DFT results

In the lab, unstrained SiO2 (P6222) shows a volume of 13.23 Å³/atom (diffraction). We ran DFT-PBE on SiO2 [P6222] (-1.5% biaxial strain in the (11-20) plane) and found that its volume is 14.0 Å³ per atom. We ran DFT-PBE on CaMg3H8 [Immm] (pressurized to 1.5 GPa) and found that its calculated band gap is 2.69 eV. When a sheet of Ga3Se2S is calculated with DFT-PBE, the ionization potential is 5.91 eV. When CrPS3 [C2/m] is calculated with rVV10, the volume is 19.4 Å³ per atom. We ran DFT-r2SCAN on Mg3ZnO4 [Pm-3m] (+2.25% shear strain between [001] and [110]) and found that its lowest optical phonon at the zone centre (negative if imaginary) is 190.1 cm⁻¹, its mean electronic relative permittivity is 3.436 and its long-wavelength refractive index (mean over directions) is 1.853. We ran DFT-r2SCAN on β-Sn3N4 [P63/m] and found that its mean electron mass is 0.11 electron masses. When MnGe3S2Se2 [Imm2] is calculated with DFT-PBE, the longest distance from Mn to its first shell of neighbours is 2.791 Å. When HfSnP2I2 [Pm] is calculated with PBE+D3(BJ), the lattice constant a is 6.090 Å, the lattice constant b is 3.874 Å, the lattice constant c is 7.025 Å, the density is 6.143 g/cm³, the mean distance to the nearest neighbour is 2.682 Å and the β of the conventional cell is 91.35 °. When SrTiO3 (Pm-3m) is measured, the highest zone-centre phonon is 544 cm⁻¹ (cubic perovskite, single crystal, 300 K, infrared ellipsometry). When cubic SrTiO3 [Pm-3m] is calculated with DFT-PBEsol (remark: without LO-TO splitting), the top optical phonon is 535 cm⁻¹. We ran DFT-PBE on CdHgZnSe3 [P3m1] (remark: without LO-TO splitting) and found that its top optical phonon is 204 cm⁻¹. We ran DFT-PBE on ZnSnPAs [I212121] ((001) plane strained biaxially by +2%, remaining dimensions unchanged) and found that its calculated band gap is 0.00 eV. We ran PBE+D3(BJ) on NbW3S3Se5 [Pm] and found that its shortest distance from Nb to its first shell of neighbours is 2.435 Å and its longest distance from Nb to its first shell of neighbours is 2.582 Å.